At the r2SCAN+U level, NbV3O6 (space group No. 148) shows a max. atomic moment of 2.09 μ_B, a saturation magnetisation μ_0M_s of 0.00 T and a lowest energy among non-FM spin configurations, referenced to FM of -118 meV per magnetic atom.

At the r2SCAN+rVV10 level, KNb3O4N2 (space group Cm) (no spin) shows a ΔHf of -2.02 eV atom⁻¹.

At the r2SCAN level, Li5Pd6Pb6 (space group R-3) shows a calculated band gap of 0.00 eV.

According to PBE, Ti6RhZn (space group No. 200) has a crystallographic density Dx of 5.90 g/cc, a cohesive energy per atom of 5.07 eV atom⁻¹ and an electronic DOS g(EF) of 1.61 per eV per atom.

According to r2SCAN+rVV10, La2I (space group No. 194) (spin-unpolarized) has a mean atomic volume of 37.1 Å^3/atom.

At the optB86b-vdW level, PdIn2I8 (space group No. 12) (remark: the crystal is unstable) shows an energy required to liberate iodine as a solid of 0.05 eV per I atom.

According to PET-MAD, harmonic (on a structure that the potential relaxed and DFT didn't), NaC9 (space group Cmmm) has a lowest zone-center optical phonon frequency (MLIP, imaginary shown as negative) of 77 1/cm, a maximum phonon frequency at Γ from a machine-learned interatomic potential (no NAC) of 1294 1/cm, a lowest phonon frequency at cell-doubling wavevectors from a machine-learning potential (negative if imaginary) of 27 1/cm, a largest imaginary phonon frequency from a machine-learning potential (given as negative, 0 if none) of 0 1/cm, a maximum phonon frequency (machine-learning potential) of 1294 1/cm and a MLIP-predicted mean phonon wavenumber of 687 1/cm.

According to r2SCAN+rVV10, LiFeSiO4 (space group No. 82) has a total magnetic moment per atom of 0.00 μB per atom.

According to r2SCAN, Sr5CdSn3 (space group No. 193) has a crystallographic density Dx of 4.77 g/cc, a cohesive energy per atom of 2.82 eV atom⁻¹ and an electronic DOS g(EF) of 0.85 per eV per atom.

According to r2SCAN, Hf5NiSb2 (space group No. 140) has a calculated band gap of 0.00 eV.

According to PBE, Ti3Co5Al3 (space group No. 44) has a calculated band gap of 0.05 eV.

At the r2SCAN+U level, Fe2O(SO4)2(OH)·H2O (space group No. 1) shows a mean atomic volume of 11.9 Å^3/atom.

At the PBE level, CaIr3B2 (space group No. 191) shows a total magnetic moment per atom of 0.00 μB per atom.

According to r2SCAN+U+rVV10, Y7CoI12 (space group No. 148) (remark: the magnetic order is undecided) has a total magnetic moment per atom of 0.00 μB per atom.

According to r2SCAN, TlRu2O4(PO4) (space group No. 5) has a calculated band gap of 0.53 eV.

According to r2SCAN, Li3Ti4F18 (space group R-3) (remark: the magnetic order is undecided) has a max. atomic moment of 0.65 μ_B and a saturation magnetisation μ_0M_s of 0.03 T.

According to r2SCAN, EuGe2-type SrGe2 has a mean atomic volume of 25.4 Å^3/atom. Experiment gives it a volume of 25.11 Å³/atom (diffraction).

According to r2SCAN, L21 ScPt2In has a crystallographic density Dx of 13.01 g/cc, an E_hull (compound itself excluded from the hull) of 12 meV per atom, a cohesive energy per atom of 5.46 eV atom⁻¹ and an electronic DOS g(EF) of 0.43 per eV per atom.

According to PBE, TlPbGaF6 (space group P3) has a crystallographic density Dx of 6.97 g/cc, an E_hull (compound itself excluded from the hull) of 48 meV per atom and a cohesive energy per atom of 3.94 eV atom⁻¹.

At the HSE06 level, CsLiCdS2 (space group I-4m2) shows a calculated band gap of 3.18 eV.

According to r2SCAN+rVV10, RbTc2O3F3 (space group No. 43) has a mean atomic volume of 15.4 Å^3/atom.

According to HSE06, Bi2Sb4Te7Se2 (space group No. 164) has a calculated band gap of 0.23 eV.

At the r2SCAN+rVV10 level, CsNiI3 (space group P63/mmc) shows a ΔHf of -0.92 eV atom⁻¹.

At the r2SCAN level, MnCoZnAs (space group No. 141) shows a mean atomic volume of 14.4 Å^3/atom.

At the r2SCAN+rVV10 level, CsMgSbAs (space group No. 139) shows a calculated band gap of 0.00 eV.

According to HSEsol, Na4SI2 (space group No. 139) has a calculated band gap of 3.75 eV.

At the HSEsol level, SrAuAs (space group No. 194) shows a calculated band gap of 0.00 eV.

According to AFQMC on cohesion (with the RPA's size correction), KZnAs (space group No. 187) has an auxiliary-field QMC cohesive energy E_coh of 2.29 eV atom⁻¹ and a fraction of the cohesive energy due to electron correlation of 52 %.

At the G₀W₀@r2SCAN level, RbSrF3 (space group R-3) shows a smallest vertical quasi-particle gap at the G₀W₀ level with an r²SCAN reference of 10.12 eV and a r2SCAN-based G0W0 direct–fundamental gap difference of 0.03 eV.

At the r2SCAN level, CeNi4Zn (space group No. 187) shows a max. atomic moment of 0.43 μ_B, a saturation magnetisation μ_0M_s of 0.02 T, a magnitude of the spin polarisation of the Fermi-level density of states of 30 % and a lowest energy among non-FM spin configurations, referenced to FM of 3.8 meV per magnetic atom.

According to PBE, Rh2VIn (space group No. 225) has a ΔHf of -0.27 eV atom⁻¹.

At the r2SCAN level, scheelite SrWO4 (space group I41/a) shows a crystallographic density Dx of 6.33 g/cc, an E_hull (compound itself excluded from the hull) of -122 meV per atom and a cohesive energy per atom of 6.41 eV atom⁻¹. Measurements on it find a density of 6.35 g/cm³ (scheelite, calculated from X-ray cell).